First-principles data

Mn2P (space group P4/nmm); HSE (remark: not the ground state; doubtful); volume per atom: 16.4 A^3/atom; vs lab value: Mn2P (P-62m): volume = 12.26 Å³/atom (diffraction)